NbPtZn in P-6m2 was studied in GAM, where its density of states within about 0.2 eV of the Fermi level equals 0.479 states/eV per atom, its mean Fermi velocity equals 5.050 10⁵ m/s, its Drude plasma energy (mean over directions) equals 4.934 eV, its Drude plasma energy (in the basal plane) equals 3.740 eV, its Drude plasma energy (along c) equals 6.712 eV and its resistivity times mean free path, ρλ (mean over directions) equals 11.71 10⁻¹⁶ Ω m².
Zn3AuNi2 in P4/mmm was studied in OFR2, where its density of states within about 0.2 eV of the Fermi level equals 0.370 states/eV per atom.
Within HSE, LaCuO in P4/nmm (on the lattice of LaAuO) is found to have a density of states within about 0.2 eV of the Fermi level of 0.175 states/eV per atom.
PdSiTe in F-43m (cell parameters taken from PdGeTe) was studied in HSE, where its density of states within about 0.2 eV of the Fermi level equals 0.114 states/eV per atom.
Within GGA-PBEsol, L12 CoNi3 ((001)-plane biaxial strain: +1.6%) is found to have a density of states within about 0.2 eV of the Fermi level of 1.531 states/eV per atom, a mean Fermi velocity of 2.178 10⁵ m/s, a spin polarisation near the Fermi level of -79.24 %, a largest spin moment on one atom of 1.718 μB, an energy relative to the unstrained cell of 4.958 meV/atom and a mean in-plane stress, positive in tension of 4.326 GPa. In experiments on unstrained CoNi3 (alloy, Fm-3m), the ordered moment is 1.9 μB (for Co, neutron diffuse scattering).
ordered Sn0.5Ge0.25Si0.25 in P3m1 was studied in r²SCAN, where its density of states within about 0.2 eV of the Fermi level equals 0.204 states/eV per atom and its mean Fermi velocity equals 4.467 10⁵ m/s.
Cu2PdY3 in P4/mmm was studied in HSE, where its density of states within about 0.2 eV of the Fermi level equals 0.591 states/eV per atom, its shear modulus (Hill average) equals 37.73 GPa, its Young's modulus (Hill average) equals 96.86 GPa, its elastic constant C11 equals 134.6 GPa, its elastic constant C12 equals 45.22 GPa and its elastic constant C13 equals 46.83 GPa.
NbTiMoS6 in P3m1 was studied in DFT-LDA, where its density of states within about 0.2 eV of the Fermi level equals 0.453 states/eV per atom.
BeLiP in P6_3/mmc was studied in r²SCAN, where its density of states within about 0.2 eV of the Fermi level equals 0.046 states/eV per atom.
ordered Ge0.5Si3.5C in R3m ((0001)-plane biaxial strain: -3%, cell clamped out of plane) was studied in optB88-vdW, where its density of states within about 0.2 eV of the Fermi level equals 0.152 states/eV per atom.
Within GGA-PBEsol, AgPtMg6 in I4/mmm is found to have a density of states within about 0.2 eV of the Fermi level of 0.284 states/eV per atom.
Within revTPSS, Cu3YCa2 in P4/mmm (cell parameters taken from Ca2YZn3) is found to have a density of states within about 0.2 eV of the Fermi level of 0.765 states/eV per atom.